Computed values

crystal	symmetry	system	theory	remark	result	measured
TaV2Mo3	Cmmm	-	PET-MAD-S 1.6 (machine-learned potential)	-	formation enthalpy -0.1 eV per atom	-
lanthanum niobate	I4<sub>1</sub>/a, No. 88	-3% strain applied along the [001] axis	r2SCAN	without LO-TO splitting	maximum zone-center phonon frequency (no LO-TO splitting) 805 cm-1	unstrained LaNbO4 (monoclinic fergusonite, C2/c): highest zone-centre phonon 803.4 cm⁻¹ (powder, 300 K, Raman spectroscopy)
cadmium sulfide	C2, No. 5	-	DSH	-	computed E<sub>g</sub> 2.0 eV	CdS (P63mc): band gap 2.42 eV
Li<sub>3</sub>InAl<sub>2</sub>S<sub>6</sub> (lithium indium aluminum sulfide)	I-4, No. 82	-	PBEsol	-	static ε<sub>r</sub> 7	-
Ga<sub>5</sub>P<sub>3</sub>As<sub>2</sub>	I-4m2, No. 119	-	SOGGA	-	formation enthalpy -0.3 eV per atom	-
Hf3ZrNb2N6	P-6m2	-	PBEsol	-	K<sub>0</sub> 294 GPa	-
intermetallic ZrAgGa<sub>2</sub>	P4/mmm, No. 123	at 6 GPa	PET-OMAD-S (machine-learned potential)	-	V/N 16 Å^3/atom	-
NaCl-type lanthanum monoxide	-	-	HISS+SOC	-	computed E<sub>g</sub> 0.0 eV	band gap 0 eV (NaCl type, metallic, no gap)
In2Ga2Se3Te	Cm	+1% biaxial strain in the (100) plane	r2SCAN+D3(BJ)	without LO-TO splitting	maximum zone-center phonon frequency (no LO-TO splitting) 280 cm-1	-
N<sub>2</sub>H<sub>8</sub>AtCl	F-43m, No. 216	at 6 GPa	r2SCAN	-	lowest zone-center optical phonon frequency (negative if imaginary) 116.8 cm-1; average ε<sub>∞</sub> 3.472; orientationally averaged refractive index in the long-wavelength limit 1.863; birefringence (n<sub>e</sub> − n<sub>o</sub>) 0.000	-
Al<sub>5</sub>As<sub>2</sub>P<sub>3</sub>	R3m, No. 160	(0001) biaxial strain, ε = +1.5%	LDA	-	V/N 22 Å^3/atom	-
Sc<sub>4</sub>HfZrN<sub>4</sub> (scandium hafnium zirconium nitride)	C2/m, No. 12	-	r2SCAN	-	volumetric mass density 5.970 g/cc; mean nearest-neighbor separation 2.209 angstrom; unit-cell parameter a 5.511 angstrom; cell parameter along the b axis 9.778 angstrom; unit cell dimension c 5.511 angstrom; conventional unit-cell parameter β 108.7 deg	-
Sc<sub>8</sub>Si<sub>3</sub>C<sub>3</sub>	C2, No. 5	-	PBEsol	-	V/N 17 Å^3/atom	-
sodium indate	R-3m, No. 166	-	PBEsol	without LO-TO splitting	maximum zone-center phonon frequency (no LO-TO splitting) 474 cm-1	-
HfPdNi<sub>2</sub>Ge<sub>2</sub> (hafnium palladium nickel germanide)	P4mm, No. 99	-	LDA	-	V/N 14 Å^3/atom	-
titanium monoboride	Pnma, No. 62	-	HSE06	-	V/N 10 Å^3/atom	volume 10.67 Å³/atom (diffraction)